| compound | space group | system | theory | free-carrier plasma frequency ωp [eV] | experimental value |
|---|---|---|---|---|---|
| Ti₂CF₂ | P3̄m1, #164 | wavelength: 633, thickness: 10 | PBEsol, from the optical spectrum | 4.12 | - |
| AlCo₂B₂ | Cmmm, #65 | wavelength: 450, thickness: 10 | PBEsol, from the optical spectrum | 4.60 | - |
| paolovite (SnPd₂) | - | - | r²SCAN, from the optical spectrum | 4.97 | - |
| RhTi | P4/mmm, #123 | - | r²SCAN, from the optical spectrum | 5.44 | - |
| LiCaCd2 | Fm-3m | wavelength: 350, thickness: 10 | PBEsol, from the optical spectrum | 6.09 | - |
| Lu4Ni2C4N | Pmm2 | - | r²SCAN+rVV10, from the optical spectrum | 3.12 | - |
| ReO₂F₂ | P4/mmm, #123 | - | r²SCAN+rVV10, from the optical spectrum | 3.57 | - |
| In₃Te₄ | R3̄m, #166 | - | r²SCAN+rVV10, from the optical spectrum | 3.20 | - |
| Ir₃YC | Pm3̄m, #221 | wavelength: 633, thickness: 10 | PBEsol, from the optical spectrum | 2.14 | - |
| PdV₄Nb₃ | Im3̄m, #229 | - | r²SCAN+rVV10, from the optical spectrum | 4.44 | - |
| CuS | P6̄m2, #187 | - | r²SCAN, from the optical spectrum | 3.39 | CuS (P63/mmc): plasma energy = 4.02 eV (nanostructure, Drude fit) |
| Tl₄Sr | I4/m, #87 | - | r²SCAN, from the optical spectrum | 5.22 | - |
| SnRu₃C | Pm3̄m, #221 | - | r²SCAN, from the optical spectrum | 3.61 | - |
| Mg2Cu | Fddd | - | r²SCAN+rVV10, from the optical spectrum | 5.76 | - |
| PdSr₂ | Pnma, #62 | - | r²SCAN, from the optical spectrum | 2.18 | - |
| NiNaAs | P4/nmm, #129 | wavelength: 633, thickness: 10 | PBEsol, from the optical spectrum | 4.52 | - |
| Cd₂SrLi₂ | I4/mmm, #139 | wavelength: 230, thickness: 10 | r²SCAN+rVV10, from the optical spectrum | 5.67 | - |
| BiSrKBr₂ | P4/nmm, #129 | - | r²SCAN, from the optical spectrum | 4.14 | - |
| IrMo₂B₂ | P4/mbm, #127 | - | r²SCAN, from the optical spectrum | 3.72 | - |
| PtCaN | P4/mmm, #123 | wavelength: 633, thickness: 10 | PBEsol, from the optical spectrum | 5.67 | - |
| B20 AlPd | - | - | r²SCAN, from the optical spectrum | 4.23 | - |
| Al₄CuPd | P4/mmm, #123 | - | r²SCAN, from the optical spectrum | 7.70 | - |
| In₂PdY | Cmcm, #63 | wavelength: 633, thickness: 10 | PBEsol, from the optical spectrum | 3.76 | - |
| ScRu3C | Pm-3m | wavelength: 450, thickness: 10 | PBEsol, from the optical spectrum | 4.30 | - |